PtCu2 (space group I4/mmm)
functional: DFT-PBE
mean atomic volume: 13 Å3/atom

NbOsO4 (space group Cmmm), +2% uniaxial strain along [100]
functional: DFT (r2SCAN)
mean atomic volume: 11 Å3/atom

Sn₂FeNaF₁₁ (space group C2/m)
functional: PBE+U
mean atomic volume: 15 Å3/atom

Hf₂ScRbO₆ (space group Amm2)
functional: DFT (r2SCAN)
mean atomic volume: 14 Å3/atom

titanium orthosilicate (space group Cmmm)
functional: LDA+U
mean atomic volume: 9 Å3/atom

titanium dioxide (space group Fd3̄m), (001) biaxial strain, ε = -2.4%
functional: GFN1-xTB (tight binding)
mean atomic volume: 21 Å3/atom
observed: unstrained TiO2 (P42/mnm): volume = 10.41 Å³/atom (diffraction)

Ta6HfSiC4 (space group P-6m2)
functional: MACE-MPA-0 (machine-learned potential)
mean atomic volume: 13 Å3/atom

zinc-blende mercuric oxide
functional: SCAN
mean atomic volume: 18 Å3/atom
observed: HgO (Imm2): volume = 16.13 Å³/atom (diffraction)

In₂NP (space group P3m1)
functional: DFT-PBE
mean atomic volume: 21 Å3/atom

TaHfSiO₆ (space group Imm2)
functional: SevenNet-0 (machine-learned potential)
mean atomic volume: 10 Å3/atom

ilmenite-type magnesium metastannate
functional: DFT-PBE
mean atomic volume: 12 Å3/atom

ScZnTlC2 (space group P-4m2)
functional: MACE-MPA-0 (machine-learned potential)
mean atomic volume: 16 Å3/atom

Mn₂CaSb₂ (space group P3̄m1), at 6 GPa
functional: DFT-PBEsol
mean atomic volume: 22 Å3/atom

Al3B5N8 (space group C2), +3% biaxial strain in the (100) plane
functional: rev-vdW-DF2
mean atomic volume: 9 Å3/atom

antifluorite Li2Te (space group Fm-3m)
functional: PBE+D3(BJ)
mean atomic volume: 21 Å3/atom
observed: volume = 22.93 Å³/atom (diffraction)

SnGe₂Se₃ (space group Immm)
functional: DFT-PBE
mean atomic volume: 24 Å3/atom

MnNb (space group R3̄m)
functional: PET-MAD-S 1.6 (machine-learned potential)
mean atomic volume: 15 Å3/atom

GeWO₅ (space group Amm2)
functional: PET-OMAD-S (machine-learned potential)
mean atomic volume: 12 Å3/atom

SnTiSrBaO₆ (space group Pmmm), at 2.5 GPa
functional: DFT (r2SCAN)
mean atomic volume: 13 Å3/atom

Zr₂LaNaO₆ (space group Imm2)
functional: MACE-MPA-0 (machine-learned potential)
mean atomic volume: 14 Å3/atom

NiMn₂Fe (space group P2/m)
functional: PET-OMat-S (machine-learned potential)
mean atomic volume: 11 Å3/atom

tetragonal ZrOS (space group P4/nmm), +1% uniaxial strain along [110]
functional: DFT-PBEsol
mean atomic volume: 14 Å3/atom
observed: unstrained ZrOS (P213): volume = 15.40 Å³/atom (diffraction)

Zn₃Cd₂Mg₂O₇ (space group R3m), (0001) biaxial strain, ε = -1.2%
functional: DFT-PBE
mean atomic volume: 13 Å3/atom

Ni₂PdPtSi₄ (space group Pm), (100) biaxial strain, ε = +1%
functional: CHGNet 0.3.0 (machine-learned potential)
mean atomic volume: 14 Å3/atom

Ga₃In₂P₅ (space group R3m), at 6 GPa
functional: PET-OMAD-S (machine-learned potential)
mean atomic volume: 21 Å3/atom

HfMoN2 (space group P-6m2)
functional: DFT-PBE
mean atomic volume: 11 Å3/atom

Sn₃VS₆Se₂ (space group P2/m)
functional: PBE+D3(BJ)
mean atomic volume: 22 Å3/atom

NiPtMnFe (space group P2/m)
functional: DFT-PBEsol
remark: not the ground state
mean atomic volume: 12 Å3/atom

Zn₄GeSiO₈ (space group I4̄), [001] axis strained uniaxially by -0.75%
functional: SevenNet-l3i5+D3(BJ) (machine-learned potential)
mean atomic volume: 12 Å3/atom

LaAgO2 (space group R-3m), at 10 GPa
functional: revPBE+D3(BJ)
mean atomic volume: 18 Å3/atom

In₄Se₃S (space group P3m1), ordering with P3m1 symmetry, 0% of pairs unlike
functional: PET-OMat-S+D3(BJ) (machine-learned potential)
mean atomic volume: 28 Å3/atom

Ga2Al2Sb3As (space group C2)
functional: DFT-PBE
mean atomic volume: 28 Å3/atom